Calculated properties

As1 Cu3 Se4 (I-42m), -0.75% biaxial strain in the (100) plane by PET-OMAD-S (machine-learned potential) -> cell volume per atom 20.8 Å³ per atom
Dy4 Ga3 Gd1 (I4/mcm) by PBE+U -> cell volume per atom 25.9 Å³ per atom
Ga1 In1 N3 Sc1 (P3m1), +1.5% uniaxial strain along [1-100] by PBE (remark: doubtful) -> mean electronic dielectric constant ε_∞ 7.591, long-wavelength refractive index n_∞ averaged over polarisation directions 2.755
C3 Hf2 N1 Ti2 (R3m), +0.8% uniaxial strain along [1-100] by PBE -> average strain perpendicular to the loading direction -0.158 %
Cl4 Li1 Na3 (P-43m) by r2SCAN -> cell volume per atom 26.6 Å³ per atom
aluminum nitride (AlN) by WC -> calculated smallest valence-to-conduction band gap at the same k-point 4.130 eV [observed: band gap = 6.2 eV (2H, 300 K)]
Ta2PdCoSi4 (Pm), at 3 GPa by PBEsol -> cell volume per atom 13.9 Å³ per atom
K1 N2 O8 Sb1 (R-3), -3% biaxial strain in the (0001) plane by PBE -> lattice strain perpendicular to the (0001) planes 3.111 %
germanium monosulfide (GeS) (Fm-3m) by r2SCAN (remark: doubtful: it includes the strain energy of another functional's geometry) -> E_form -0.14 eV atom⁻¹ [observed: GeS (orthorhombic, Pnma): formation enthalpy = -69 kJ/mol]
Fe4 S1 Te3 (I4mm) by LDA (remark: doubtful: it includes the strain energy of another functional's geometry) -> E_form -0.11 eV atom⁻¹
antifluorite Mg2Sn (Fm-3m) by r2SCAN -> cell volume per atom 25.6 Å³ per atom [observed: volume = 25.73 Å³/atom (diffraction)]
Al4 As2 P1 Sb1 (Pm) by PET-MAD-S 1.6 (machine-learned potential) -> cell volume per atom 23.9 Å³ per atom